{"compound": "indium(II) selenide", "space_group": "I4/mcm", "method": "LDA", "energy of formation [eV/atom]": -0.41, "experiment": "InSe (phase not stated): formation enthalpy = -118 kJ/mol (298.15 K)"}
{"compound": "FeNi4Se8Y", "space_group": "F-43m", "method": "PBE+rVV10L", "net moment [μB/atom]": 0.04}
{"compound": "Ba3O9SnZr2", "space_group": "Cmmm", "system": "at 10 GPa", "method": "LDA", "remark": "doubtful", "hole mass (harmonic mean over directions) [m_e]": 1.082}
{"compound": "oP10-iron tetraboride", "system": "at 2.5 GPa", "method": "PBEsol", "volume [Å³/atom]": 7.0, "experiment": "FeB4 (Pnnm) at ambient pressure: volume = 7.28 Å³/atom (diffraction)"}